Calculated properties

Chevrel Mo6MgS8(21-31) surface / DFT-r2SCAN (remark: perhaps lowered by a distortion) / γ_surf: 0.5 J/m²
ZnPtSc (space group Pnma, #62) / DFT-r2SCAN / formation enthalpy: -1.0 eV atom⁻¹
ThAl2CaO6 (space group R32, #155) / DFT-r2SCAN / density: 6.71 g cm⁻³ / cohesion energy: 6.78 eV atom⁻¹
rock-salt ZrP(100) surface / DFT-PBE / γ_surf: 0.7 J/m²
Rh2BaP2 (space group I4/mmm, #139) / DFT-PBE / calculated VBM–CBM gap: 0.0 eV [observed: band gap = 0 eV (a metal, no gap)]
HfCu2GeS4 (space group Cm, #8) / DFT-r2SCAN / calculated VBM–CBM gap: 0.2 eV
SrBaSb (space group I4/mmm, #139) / DFT-r2SCAN / formation enthalpy: -1.1 eV atom⁻¹
GaIr (space group P213, #198) / DFT-r2SCAN / density: 15.15 g cm⁻³ / energy relative to competing phases: 20 meV atom⁻¹ / cohesion energy: 5.40 eV atom⁻¹ / Fermi-level density of states: 0.32 per eV per atom
Pt2Na2O3 (space group P41212, #92), N-for-O substitution (N_O) / DFT-r2SCAN / width of the acceptor-related luminescence band at room temperature: 0.38 eV / Huang–Rhys parameter S of the defect center: 5.8
EuAlSiH (space group P3m1) / the free ion's multiplets / effective magnetic moment of the free f ion at 300 K: 7.9 μB
ZnTe, doped with 10^20.15 cm⁻³ P, grown at 1000 °C with anion share 0.2 and 10^−1 bar of hydrogen, annealed at 450 °C / VASP (PBEsol) / log10 of the hole concentration in cm⁻³: 20.15 / log10 of the solubility limit in cm⁻³: 20.35 / dopant supersaturation: -0.120 eV
Th3N2S2F2(001) surface (space group I-4m2, #119) / HSE06, with the vacuum from r2SCAN+rVV10 / ionization energy (HSE06): 6.90 eV / HSE06 electron affinity of the most stable surface: 4.66 eV
Ga6Y2K (space group P6/mmm, #191) / DFT-PBE / density: 4.91 g cm⁻³ / energy relative to competing phases: 38 meV atom⁻¹ / cohesion energy: 3.24 eV atom⁻¹ / Fermi-level density of states: 0.58 per eV per atom
A-type Sc2O3 / DFT-r2SCAN / density: 4.17 g cm⁻³ / energy relative to competing phases: 127 meV atom⁻¹ / cohesion energy: 7.05 eV atom⁻¹ [observed: Sc2O3 (Ia-3): cohesive energy = 7.07 eV per atom (heats of formation); Sc2O3 (cubic, Ia-3): density = 3860 kg/m³]
InPS4 (space group C2/m) / r2SCAN+rVV10 / density: 3.33 g cm⁻³ / energy relative to competing phases: 13 meV atom⁻¹ / cohesion energy: 3.56 eV atom⁻¹ [observed: InPS4 (tetragonal, I-4): density = 3.177 g/cm³ (calculated from X-ray cell)]
Ga4Mn (space group Im-3m, #229), spin polarisation off / DFT-r2SCAN / density: 6.57 g cm⁻³ / cohesion energy: 3.00 eV atom⁻¹ / Fermi-level density of states: 0.75 per eV per atom
Mo3Mg2O8 (space group R3m, #160) / DFT-r2SCAN / formation enthalpy: -2.3 eV atom⁻¹
MgGa2Te4 (space group R-3m) / r2SCAN+rVV10 / barrier height for layer gliding: 1.88 meV Å⁻²
Al5Pt4Ir9Zr2(001) surface (space group P4/mmm, #123) / DFT-r2SCAN / γ_surf: 2.3 J/m²
ZnAcSi(101) surface (space group I41md, #109) / DFT-r2SCAN / γ_surf: 1.1 J/m²
BeCu2 (space group I4/mmm, #139) / DFT-PBEsol / formation enthalpy: -0.1 eV atom⁻¹
BaPdZn (space group P63/mmc), (0001) surface / DFT-r2SCAN / work function φ: 1.9 eV
Y2O2BrCl (space group P4mm, #99) / r2SCAN+rVV10 / mean atomic volume: 18 A^3/atom
Mo2S3 (space group P21/m) / DFT-r2SCAN / highest magnetic moment on any atom: 0.10 μB / magnetization: 0.02 T / absolute spin polarisation at the Fermi level: 33 % / E(lowest non-FM order) − E(FM): 4 meV per magnetic atom
NbScPb2O6 (space group R3, #146) / DFT-r2SCAN / magnetization M: 0.0 Bohr magnetons per atom
ZrO2: monoclinic ZrO2 with 2 Al and 1 O added, and 2 Zr removed, in charge state −1, structure b21fac / our DFT code (PBEsol) / E − E_start: -0.51 eV
Mn2BiO6 (space group P-31m, #162) / r2SCAN+U / density: 6.88 g cm⁻³
compound AgMg (B2) with magnesium richness equal to 0.27 / DFT-PBE / average surface energy: 0.851 J/m²
Cs2Li3InO4 (space group Ccce) / DFT-r2SCAN / calculated VBM–CBM gap: 3.5 eV
GaAs with 1×10¹³ cm⁻³ Ge at +0.44% strain / VASP (r2SCAN) (remark: the next with an even envelope) / energy separation to the next level: 17.9 meV
BaGePoO6 (space group P312, #149) / r2SCAN+rVV10 / formation enthalpy: -1.8 eV atom⁻¹
γ-brass Al4Cu9 / DFT-r2SCAN / density: 7.04 g cm⁻³ / energy relative to competing phases: -14 meV atom⁻¹ / cohesion energy: 4.03 eV atom⁻¹ / Fermi-level density of states: 0.22 per eV per atom [observed: density = 6.85 g/cm³ (γ)]